rhombohedral KHBr₂ in R3̄m, -3.6% [11̄00] uniaxial strain | TASK | calculated smallest direct gap 7.276 eV
trigonal Ga₃BN₃P in P3m1 | HSE06 | calculated smallest direct gap 1.420 eV
rhombohedral ordered Si₀.₅Sn₀.₅ in R3̄m, -0.5% [0001] uniaxial strain | GFN1-xTB (tight binding) | strain-induced change in total energy 0.161 meV/atom | uniaxial normal stress (compression negative) -0.438 GPa
tetragonal Al₂Co₃V in P4/mmm, lattice fixed to that of VCo₃Ga₂ | HSEsol | N(E) within ~0.2 eV of E_F 0.373 states/eV per atom
orthorhombic W₅Ta in Cmmm | LDA | minimum optical phonon frequency ω_min at the Γ point (imaginary modes negative) 150.5 cm^-1
rhombohedral Ga₂InBAs₄ in R3m | PBEsol | average volume per atom 21.7 Å^3/atom
Cr2InB in P63/mmc | PBEsol | C13 112.8 GPa | C33 279.5 GPa | C44 121.0 GPa | largest local magnetic moment (spin contribution) 0.306 Bohr magnetons | ν_VRH 0.240 | longitudinal sound speed in the polycrystalline material 6.317 km/s
tetragonal Ti₃Nb in I4/mmm | PBEsol | calculated energy gap 0.00 eV [experimental value: Ti3Nb (phase not stated): band gap 0 eV (a metal, no gap)]
tetragonal Pt₂TaMg in P4/mmm | TPSS | calculated energy gap 0.00 eV
tetragonal Au₃Hf in I4/mmm | PBEsol | θ_D^el 207.3 K
cubic GaSrBa in F4̄3m | rSCAN | N(E) within ~0.2 eV of E_F 1.186 states/eV per atom | avg. Fermi velocity v_F 2.537 10⁵ m/s
monoclinic SnMg₃SrN₄ in Cm, (001) in-plane biaxial strain of +1.5% | r2SCAN+rVV10 | average volume per atom 14.2 Å^3/atom
rock-salt BaO in Fm-3m, +4.5% shear strain between [001] and [110] | HSE06 | calculated energy gap 3.33 eV [experimental value: unstrained BaO (NaCl structure, Fm-3m): band gap 3.98 eV (2 K, direct, at X)]
cubic YNa₃O₃ in Pm3̄m | OFR2 | m_e* 0.37 m_0
tetragonal Ga₃BP₄ in P4̄m2 | GFN1-xTB (tight binding) (remark: without LO-TO splitting) | highest optical phonon frequency at Γ 573 cm^-1
rhombohedral CaLi₂Na₂P₂ in R3̄m | SG4 | minimum optical phonon frequency ω_min at the Γ point (imaginary modes negative) 137.0 cm^-1
orthorhombic NiPtIrTi in Pmmm | PBEsol | incompressibility 268 GPa
rhombohedral Bi₂BaTe₄ in R3̄m | rVV10 | direction-averaged hole mass m_h (harmonic mean) 0.248 m_0 | G_VRH 17.99 GPa | VRH Young's modulus 45.75 GPa | C11 59.83 GPa | C12 17.35 GPa
Sc6As2PSe3 in C2/m | r2SCAN | average volume per atom 20.1 Å^3/atom
rhombohedral Ga₃In₂N₄Sb in R3m | BEEF-vdW | formation energy from the elements 0.04 eV/atom
trigonal Sn₂Ir₂Zn in P3̄m1 | r2SCAN+D3(BJ)-ATM | formation energy from the elements -0.25 eV/atom
HgGeS in P3m1 | PBEsol (remark: doubtful) | a 3.670 Å | unit-cell edge length c 5.663 Å
HfV3C4 in Pmm2 | PET-OMat-S (machine-learned potential) (remark: without LO-TO splitting) | highest optical phonon frequency at Γ 675 cm^-1
RhSn2 in I4/mcm | HSE12s (remark: without LO-TO splitting) | highest optical phonon frequency at Γ 237 cm^-1
cubic AlCuNiZr in F4̄3m | HSE06 | minimum optical phonon frequency ω_min at the Γ point (imaginary modes negative) 119.4 cm^-1
Sc3AsS2Se4 in Cm | BEEF-vdW (remark: doubtful) | direction-averaged hole mass m_h (harmonic mean) 0.887 m_0
rhombohedral potassium hexafluorotantalate in R3̄ | PBEsol | average volume per atom 23.6 Å^3/atom
zircon-type hafnium silicate | PET-OMAD-S (machine-learned potential) | isotropic average of the lattice thermal conductivity tensor at 300 K 19.59 W/m·K | lattice thermal conductivity κ_⊥ (normal to c) at 300 K 18.14 W/m·K | c-axis κ_lat at 300 K 22.51 W/m·K | κ_l,avg (300 K, no isotope scattering) 19.73 W/m·K [experimental value: thermal conductivity 13.3 W/(m K) (polycrystal, 97.6% dense, 303 K, laser flash and hot disk), thermal conductivity 11 W/(m K) (polycrystal, 295 K)]
hexagonal BeRbSb in P6̄m2 | PBEsol | m_e* 0.46 m_0
orthorhombic Ni₂LaCaSi₄ in Amm2 | HSE06 | calculated energy gap 0.00 eV
monoclinic Pb₃SnS₃Se in Cm | PBEsol | formation energy from the elements -0.53 eV/atom
cubic ZrMg₆O₈ in Fm3̄m | HSE06 (remark: doubtful: it includes the strain energy of another functional's geometry) | formation energy from the elements -2.83 eV/atom